Computed values

B20 manganese silicide, -2.4% (001) biaxial strain | DFT (PBEsol) | density of states within about 0.2 eV of the Fermi level: 0.756 states/eV per atom | spin polarisation near the Fermi level: -23.53 % | largest spin moment on one atom: 0.824 μB | mean in-plane stress, positive in tension: -11.97 GPa; vs measured: unstrained MnSi (cubic B20, P213): ordered moment = 0.4 μB (for Mn, 0 K)
HfMoN2 in P-6m2 | PW91 | density of states within about 0.2 eV of the Fermi level: 0.610 states/eV per atom | mean Fermi velocity: 2.893 10⁵ m/s
orthorhombic Pd3Ag3Sn2 in Pmm2, -0.8% (100) biaxial strain | DFT (PBEsol) | density of states within about 0.2 eV of the Fermi level: 0.397 states/eV per atom | energy relative to the unstrained cell: 1.171 meV/atom | mean in-plane stress, positive in tension: -1.509 GPa
tetragonal Ta3Nb2Ru5 in P4/mmm, -3% (110) biaxial strain | DFT (PBEsol) | density of states within about 0.2 eV of the Fermi level: 1.015 states/eV per atom | mean in-plane stress, positive in tension: -10.48 GPa